{"compound": "Ba₂MoO₈W", "space_group": "I4̄, tetragonal", "method": "HSE06", "remark": "doubtful", "conduction-band effective mass [m0]": 1.75}
{"compound": "V8O15", "space_group": "P-1", "system": "+2.25% uniaxial strain along [010]", "method": "r²SCAN", "cell volume per atom [Å³/atom]": 10.0, "experiment": "unstrained V8O15 (P-1): volume = 9.90 Å³/atom (diffraction)"}
{"compound": "InGa5Te3Se3", "space_group": "Cm", "system": "+0.5% biaxial strain in the (001) plane", "method": "HSE06+D3(BJ)", "calculated VBM–CBM gap [eV]": 1.69}
{"compound": "Ni₅Sc₄Ti", "space_group": "P4/mmm, tetragonal", "method": "MACE-MPA-0 (machine-learned potential)", "bulk modulus B [GPa]": 112}
{"compound": "O₈P₂Pd₃", "space_group": "P1̄, triclinic", "method": "r²SCAN", "remark": "doubtful", "conduction-band effective mass [m0]": 1.62}
{"compound": "AgCu₂In₂NiZr₂", "space_group": "P4̄m2, tetragonal", "method": "optPBE-vdW", "electronic DOS in a window of about ±0.2 eV centered on the Fermi energy [states/eV per atom]": 0.278}
{"compound": "Ga₂GeP₄Sn", "space_group": "Fmm2, orthorhombic", "system": "on the lattice of SnIn2GeP4", "method": "LAK", "calculated VBM–CBM gap [eV]": 0.00}
{"compound": "La₃MgRu", "space_group": "Pm3̄m, cubic", "method": "MACE-MPA-0 (machine-learned potential)", "lowest optical-branch frequency at the BZ center (negative for an imaginary mode) [cm^-1]": 43.98}
{"compound": "Au₂CeSn₂", "space_group": "I4/mmm, tetragonal", "method": "r²SCAN", "cell volume per atom [Å³/atom]": 24.5}
{"compound": "N₂NbTa", "space_group": "Pc, monoclinic", "method": "r²SCAN", "⟨d_NN⟩ (N site, 6-fold coordination) [angstrom]": 2.232}
{"compound": "beryllia", "space_group": "P4₂/mnm, tetragonal", "system": "-2% uniaxial strain along [100]", "method": "r2SCANh", "calculated VBM–CBM gap [eV]": 9.13, "experiment": "unstrained BeO (P63mc): band gap = 10.6 eV"}
{"compound": "Ag₁₂Mn₃Sc", "space_group": "P4/mmm, tetragonal", "method": "MACE-MPA-0 (machine-learned potential)", "remark": "not the ground state; without LO-TO splitting", "top zone-centre optical mode [cm^-1]": 170}
{"compound": "InLa₂Pt₄Si₃", "space_group": "P4̄m2, tetragonal", "method": "PET-MAD-S 1.6 (machine-learned potential)", "lowest optical-branch frequency at the BZ center (negative for an imaginary mode) [cm^-1]": 48.70}
{"compound": "molybdenum monoarsenide", "space_group": "P6₃/mmc, hexagonal", "method": "BEEF-vdW", "E_form [eV atom⁻¹]": -0.15}
{"compound": "AgBa₂F₂LiTe₂", "space_group": "P4̄m2, tetragonal", "system": "+4.5% shear strain between [001] and [100]", "method": "r²SCAN", "calculated VBM–CBM gap [eV]": 2.50}
{"compound": "dimanganese phosphide", "space_group": "I4/mcm, tetragonal", "method": "r²SCAN", "density [g cm⁻³]": 7.372, "average distance from each atom to its closest neighbor [angstrom]": 2.264, "a-axis lattice constant [angstrom]": 5.137, "c [angstrom]": 4.809, "⟨d_NN⟩ (P site, 10-fold coordination) [angstrom]": 2.292, "experiment": "Mn2P (phase not stated): density = 6.32 g/cm³ (hexagonal)"}
{"compound": "Al₂Ga₅N₇", "space_group": "Imm2, orthorhombic", "system": "Imm2 order with 29% unlike pairs", "method": "r²SCAN", "conduction-band effective mass [m0]": 0.22}
{"compound": "Bi₂SnZr₃", "space_group": "Cmcm, orthorhombic", "method": "GGA-PBEsol", "electronic DOS in a window of about ±0.4 eV centered on the Fermi energy [states/eV per atom]": 0.842, "shear modulus (VRH average) [GPa]": 42.87, "Hill-averaged Young's modulus [GPa]": 111.6, "Voigt-Reuss-Hill Poisson ratio ν_VRH": 0.301, "polycrystalline P-wave velocity [km s⁻¹]": 4.028, "v_t (polycrystal) [km s⁻¹]": 2.147}
{"compound": "neodymium zirconium oxide", "space_group": "C2/m, monoclinic", "system": "on the lattice of Gd2Zr2O7", "method": "HSE06", "net spin moment [Bohr magnetons per atom]": 0.55}
{"compound": "F₂MnS₆", "space_group": "C2/m, monoclinic", "method": "rev-vdW-DF2", "E_form [eV atom⁻¹]": -0.71}
{"compound": "BaCd₂P₂", "space_group": "P3̄m1, trigonal", "system": "-1.5% biaxial strain in the (11-20) plane", "method": "TPSS", "calculated VBM–CBM gap [eV]": 0.84, "experiment": "unstrained BaCd2P2 (P-3m1): band gap = 1.46 eV (powder, photoluminescence)"}
{"compound": "Fe₄HfTa", "space_group": "P3̄m1, trigonal", "method": "SCAN+rVV10", "net spin moment [Bohr magnetons per atom]": 1.29}
{"compound": "Cs₃PS₂Se", "space_group": "Cm, monoclinic", "system": "Cm order with 33% unlike pairs", "method": "PET-MAD-S 1.6 (machine-learned potential)", "E_form [eV atom⁻¹]": -1.11}
{"compound": "InN₂Sc", "space_group": "Cm, monoclinic", "method": "GGA-PBEsol", "E_form [eV atom⁻¹]": -0.93}
{"compound": "C₃TiZr₃", "space_group": "R3m, rhombohedral", "method": "rMS-RPBEl", "electronic DOS in a window of about ±0.2 eV centered on the Fermi energy [states/eV per atom]": 0.407}
{"compound": "AgCu₄Ir", "space_group": "P3m1, trigonal", "system": "+3% uniaxial strain along [11-20]", "method": "r²SCAN", "cell volume per atom [Å³/atom]": 13.2}
{"compound": "AuBa₂IO₂", "space_group": "R3̄m, rhombohedral", "method": "r²SCAN", "elastic stiffness c33 [GPa]": 65.62, "elastic stiffness c44 [GPa]": 12.26, "Voigt-Reuss-Hill Poisson ratio ν_VRH": 0.348, "polycrystalline P-wave velocity [km s⁻¹]": 3.177, "v_t (polycrystal) [km s⁻¹]": 1.533, "θ_D from elastic constants [K]": 167.3}
{"compound": "C₁₆H₁₆N₂S₄", "space_group": "P1̄, triclinic", "system": "at 4 GPa", "method": "r2SCAN+D3(BJ)", "remark": "doubtful", "directional harmonic mean hole mass ⟨1/m_h*⟩⁻¹ [m0]": 4.753}
{"compound": "hcp copper", "system": "+4.5% biaxial strain in the (0001) plane", "method": "sX-LDA", "electronic DOS in a window of about ±0.2 eV centered on the Fermi energy [states/eV per atom]": 0.211, "average band velocity magnitude at E_F [10⁵ m/s]": 15.14}
{"compound": "Zr2TiSe3Te3", "space_group": "P3m1", "method": "r2SCAN+rVV10", "E_form [eV atom⁻¹]": -1.24}
{"compound": "Fe₂Ni₄Pt", "space_group": "Imm2, orthorhombic", "method": "HISS", "electronic DOS in a window of about ±0.2 eV centered on the Fermi energy [states/eV per atom]": 0.314, "spin polarization near the Fermi level [%]": -39.18, "maximum local spin moment [Bohr magnetons]": 3.378}
{"compound": "NbS₃SeSn", "space_group": "P3m1, trigonal", "method": "vdW-DF", "remark": "doubtful: it includes the strain energy of another functional's geometry", "E_form [eV atom⁻¹]": -0.70}